We ran r2SCAN+U+rVV10 on triclinic NaMn2O3(OH) (P-1) and found that its heat of formation is -1.81 eV/atom.
When hexagonal VNiSn (P6_3/mmc) is calculated with r²SCAN, the mean atomic volume is 15.3 A^3/atom.
We ran PBE on LuHfTaO6 (Pc) and found that its magnetization M is 0.00 μ_B/atom.
When layered antiperovskite Li7O2Br3 (I4/mmm) is calculated with r2SCAN0, the mean atomic volume is 13.7 A^3/atom. When Li7O2Br3 (I4/mmm) is measured, the volume is 14.66 Å³/atom (diffraction).
When triclinic Hg4O2BrF (P-1) is calculated with r2SCAN+D4, the heat of formation is -0.65 eV/atom.
We ran r2SCAN+rVV10 on CdP8Te (P2) and found that its mean atomic volume is 23.8 A^3/atom.
When tetragonal AgFeSiO4 (I-4) is calculated with r2SCAN+rVV10, the magnetization M is 0.00 μ_B/atom.
We ran r2SCAN+rVV10 on rhombohedral Ba2Pt (R-3m) and found that its mean atomic volume is 44.4 A^3/atom.
When orthorhombic BaLuAuSe3 (Cmcm) is calculated with r2SCAN+rVV10, the ρ_calc is 8.01 g cm⁻³, the energy above the lowest-energy combination of other phases is 38 meV/atom and the cohesive energy (E_coh) is 4.81 eV/atom.
We ran PBE on Li2S (Pnma) and found that its calculated E_gap is 3.93 eV.
We ran HSE06, on r2SCAN's cells on Rb2AgBrF8 (Immm) and found that its dE_g/dP (HSE06) is -7.7 meV per GPa and its band-gap deformation potential ∂Eg/∂ln V calculated with HSE06 is 0.19 eV.
We ran r²SCAN on CaTiSiO5 (Cmme) and found that its magnetization M is 0.00 μ_B/atom.